Simulation summary

* orthorhombic HfNbZr2Ti4As4 (No. 38): r2SCAN lattice constant a 5.308 Å, length of lattice vector b 5.309 Å, unit-cell edge length c 14.66 Å, ρ 7.599 g/cm^3, mean distance to the closest neighbouring atom 2.692 Å
* orthorhombic Y2HfO5 (No. 63): r2SCAN lattice constant a 4.085 Å, length of lattice vector b 11.18 Å, unit-cell edge length c 10.81 Å, ρ 5.872 g/cm^3, mean distance to the closest neighbouring atom 2.107 Å, shortest Hf–neighbor distance in the first coordination shell 2.010 Å
* monoclinic V2S5 (vanadium pentasulfide) (No. 11), uniaxially strained by -0.5% along [010]: r2SCAN+D3(BJ) lattice constant a 7.514 Å, length of lattice vector b 4.444 Å, unit-cell edge length c 8.397 Å, ρ 3.108 g/cm^3, mean distance to the closest neighbouring atom 2.149 Å, shortest V–neighbor distance in the first coordination shell 2.027 Å; vs experiment: unstrained V2S5 (phase not stated): density 3 g/cm³ (288 to 298 K)
* orthorhombic TaTiRu2 (No. 51), (010) biaxial strain, ε = +0.5%: r2SCAN lattice constant a 4.440 Å, length of lattice vector b 4.392 Å, unit-cell edge length c 6.351 Å, ρ 11.55 g/cm^3, mean distance to the closest neighbouring atom 2.583 Å, shortest Ta–neighbor distance in the first coordination shell 2.592 Å
* hexagonal LiNi5 (No. 189): r2SCAN lattice constant a 4.272 Å, unit-cell edge length c 4.017 Å, ρ 7.857 g/cm^3, mean distance to the closest neighbouring atom 2.445 Å, shortest interatomic distance involving Ni 2.434 Å
* tetragonal BaSr2AlO4F (No. 140), (110) biaxial strain, ε = -2.4%: HSE06 lattice constant a 6.881 Å, unit-cell edge length c 10.93 Å, ρ 5.429 g/cm^3, mean distance to the closest neighbouring atom 2.112 Å, shortest F–neighbor distance in the first coordination shell 2.517 Å, longest F bond length in the first coordination shell 3.124 Å
* orthorhombic MnFe4Pt3Pd4 (No. 47): PBEsol (remark: not the ground state) lattice constant a 3.734 Å, length of lattice vector b 3.860 Å, unit-cell edge length c 11.43 Å, ρ 12.99 g/cm^3, mean distance to the closest neighbouring atom 2.644 Å, shortest Pd–neighbor distance in the first coordination shell 2.611 Å
* tetragonal CoSn4 (No. 125), (001) biaxial strain, ε = -0.5%: PBEsol lattice constant a 6.131 Å, unit-cell edge length c 5.707 Å, ρ 8.264 g/cm^3, mean distance to the closest neighbouring atom 2.661 Å, shortest Co–neighbor distance in the first coordination shell 2.661 Å, longest Co bond length in the first coordination shell 2.661 Å
* triclinic MgMn2NbO6 (No. 1): HSE06 lattice constant a 5.085 Å, length of lattice vector b 5.169 Å, unit-cell edge length c 5.504 Å, ρ 4.893 g/cm^3, mean distance to the closest neighbouring atom 1.939 Å
* C14H24Si2 (C2/m), at 1 GPa: HSE06+D3 lattice constant a 13.56 Å, length of lattice vector b 10.25 Å, unit-cell edge length c 5.435 Å, ρ 1.144 g/cm^3, mean distance to the closest neighbouring atom 1.131 Å, shortest C–neighbor distance in the first coordination shell 1.081 Å; vs experiment: C14H24Si2 (C2/m): a = 14.083, b = 10.649, c = 5.723 Å (single crystal, 173 K, single-crystal X-ray diffraction, on the paper's own axes)
* rhombohedral Sr3BiO6 (No. 148): r2SCAN lattice constant a 6.222 Å, unit-cell edge length c 14.80 Å, ρ 5.700 g/cm^3, mean distance to the closest neighbouring atom 2.215 Å, shortest Bi–neighbor distance in the first coordination shell 2.102 Å, longest Bi bond length in the first coordination shell 2.102 Å
* B20 CoGe (P213): r2SCAN lattice constant a 4.579 Å, ρ 9.104 g/cm^3, mean distance to the closest neighbouring atom 2.356 Å, shortest Ge–neighbor distance in the first coordination shell 2.356 Å, longest Ge bond length in the first coordination shell 2.841 Å; vs experiment: a = 4.631 Å (cubic B20 (FeSi type), powder, earlier published value); CoGe (Ni3Sn4 type, C2/m): density 8.24 g/cm³ (pycnometric)
* NiCN2 (Cmcm): PBEsol lattice constant a 3.056 Å, length of lattice vector b 5.253 Å, unit-cell edge length c 9.187 Å, ρ 4.446 g/cm^3, mean distance to the closest neighbouring atom 1.442 Å
* TiCo6Si5 (Cmmm): PBEsol lattice constant a 3.991 Å, length of lattice vector b 12.06 Å, unit-cell edge length c 5.344 Å, ρ 6.996 g/cm^3, mean distance to the closest neighbouring atom 2.362 Å, shortest Ti–neighbor distance in the first coordination shell 2.439 Å
* hexagonal TiNi3SiGe (No. 187): r2SCAN lattice constant a 4.148 Å, unit-cell edge length c 5.009 Å, ρ 7.223 g/cm^3, mean distance to the closest neighbouring atom 2.412 Å
* tetragonal Sc4Co (No. 87): r2SCAN lattice constant a 8.052 Å, unit-cell edge length c 3.234 Å, ρ 3.782 g/cm^3, mean distance to the closest neighbouring atom 2.696 Å
* trigonal Hf3ZrSe7Te (No. 156): r2SCAN+rVV10 lattice constant a 3.780 Å, unit-cell edge length c 25.20 Å, ρ 6.963 g/cm^3, mean distance to the closest neighbouring atom 2.690 Å
* tetragonal CBr4 (carbon tetrabromide) (No. 121), under 1 GPa pressure: HSE06+D3 lattice constant a 5.632 Å, unit-cell edge length c 9.088 Å, ρ 3.821 g/cm^3, mean distance to the closest neighbouring atom 1.927 Å, shortest Br–neighbor distance in the first coordination shell 1.927 Å, longest Br bond length in the first coordination shell 1.927 Å; vs experiment: CBr4 (C2/c) at ambient pressure: density 3.42 g/cm³
* tetragonal Bi3Se3O2 (No. 139), under 6 GPa pressure: r2SCAN+D3(BJ) lattice constant a 3.955 Å, unit-cell edge length c 42.78 Å, ρ 8.894 g/cm^3, mean distance to the closest neighbouring atom 2.457 Å, shortest O–neighbor distance in the first coordination shell 2.335 Å, longest O bond length in the first coordination shell 2.337 Å
* rhombohedral Sc2AsPO6 (No. 160): HSE06 lattice constant a 5.695 Å, unit-cell edge length c 15.46 Å, ρ 3.348 g/cm^3, mean distance to the closest neighbouring atom 1.782 Å
* monoclinic BaTiS4 (No. 15), (100) biaxial strain, ε = +1%: r2SCAN lattice constant a 6.985 Å, length of lattice vector b 16.98 Å, unit-cell edge length c 5.756 Å, ρ 3.065 g/cm^3, mean distance to the closest neighbouring atom 2.330 Å, shortest S–neighbor distance in the first coordination shell 2.068 Å
* orthorhombic TiHf2VO8 (No. 21), (100) biaxial strain, ε = +2%: r2SCAN lattice constant a 5.328 Å, length of lattice vector b 10.24 Å, unit-cell edge length c 5.612 Å, ρ 6.333 g/cm^3, mean distance to the closest neighbouring atom 1.971 Å, shortest V–neighbor distance in the first coordination shell 1.952 Å
* triclinic In3Ga3NP4As (No. 1), (010) biaxial strain, ε = +0.75%: HSE06 lattice constant a 6.799 Å, length of lattice vector b 6.782 Å, unit-cell edge length c 7.586 Å, ρ 4.908 g/cm^3, mean distance to the closest neighbouring atom 2.259 Å, shortest Ga–neighbor distance in the first coordination shell 1.970 Å
* CuAl2-type dichromium boride, uniaxially strained by +1% along [001]: r2SCAN lattice constant a 5.092 Å, unit-cell edge length c 4.280 Å, ρ 6.872 g/cm^3, mean distance to the closest neighbouring atom 2.167 Å, shortest B–neighbor distance in the first coordination shell 2.140 Å, longest B bond length in the first coordination shell 2.181 Å; vs experiment: unstrained Cr2B (Fe2B type, I4/mcm): a = 5.18, c = 4.31 Å; unstrained Cr2B (tetragonal, I4/mcm): density 6.53 g/cm³